DFT results

| formula | space group | method | volume per atom [Å³ per atom] | experiment |
|---|---|---|---|---|
| K2PdO2 | Immm | rSCAN | 17.1 | - |
| B2 AlFe | - | GGA-PBEsol | 11.5 | volume 12.32 Å³/atom (diffraction) |